First-principles data

Formula  Space group  System  Functional  Result  observed
VCdO3  Pnma, orthorhombic  -  r2SCAN+rVV10  volume per atom 13.2 Å³/atom  volume = 13.39 Å³/atom (diffraction)
ScSmSe3  Cmcm, orthorhombic  -  DFT-r2SCAN  lattice thermal conductivity along the a axis at 300 K from the Boltzmann transport equation with r2SCAN 3.57 W/m-K; BTE-calculated b-direction phonon thermal conductivity κph at 300 K in r2SCAN 1.71 W/m-K; κL along c at 300 K (r2SCAN-BTE) 2.12 W/m-K; r2SCAN BTE mean free path Λ50 at 50% thermal conductivity accumulation at 300 K 8.4 nm; κL (avg., isotopically pure, 300 K, r2SCAN-BTE) 2.52 W/m-K; Γ_4ph/Γ_total of heat-carrying phonons at 300 K (r2SCAN, BTE) 10.0 %  -
tetragonal MoSrO4  -  -  DFT-r2SCAN  lattice contribution to the thermal conductivity at 300 K, maximized over direction (Boltzmann equation, r2SCAN functional) 3.89 W/m-K; κL(isotopically pure)/κL(natural) − 1 (r2SCAN, 300 K) 1.4 %  -
zircon-type ScPO4  -  -  DFT-r2SCAN  B0 171 GPa  -
AlZnSbTe  R3m, rhombohedral  temperature: 300, mass of: Al, mass: 68.0  Boltzmann equation in r2SCAN, with Al's mass set to 68  off-diagonal share of the phonon thermal conductivity at 300 K from r2SCAN Boltzmann transport with one atomic species assigned a different mass 0.30 %; r2SCAN BTE 4ph share of heat-carrying phonon scattering at T = 300 K with mass substitution on one element 14.1 %; phonon MFP at 50% κL accumulation at 300 K from the r2SCAN BTE with the atomic mass of one element modified 110.4 nm; lattice thermal conductivity along the a axis at 300 K from the Boltzmann transport equation in r2SCAN with the atomic mass of one element changed 15.06 W/m-K; phonon thermal conductivity along the b axis at T = 300 K from r²SCAN Boltzmann transport calculations with the mass of one atomic species modified 15.06 W/m-K; κph ∥ c (300 K, phonon BTE, DFT-r2SCAN, modified mass for one element) 15.10 W/m-K  -
Ga4Ni4Y3  Immm, orthorhombic  -  DFT-r2SCAN  B0 102 GPa  -
GaCuBa2  R3m, rhombohedral  -  rev-vdW-DF2  volume per atom 36.9 Å³/atom  -
(100) InTiAg2 surface  Fm-3m, cubic  -  DFT-r2SCAN  electron work function 4.17 eV  -